PbVO2(PO4) (P21/c): theory against experiment

Volume: calculated: r2SCAN meta-GGA 12.95 Å³/atom | lab: 12.87 Å³/atom (diffraction)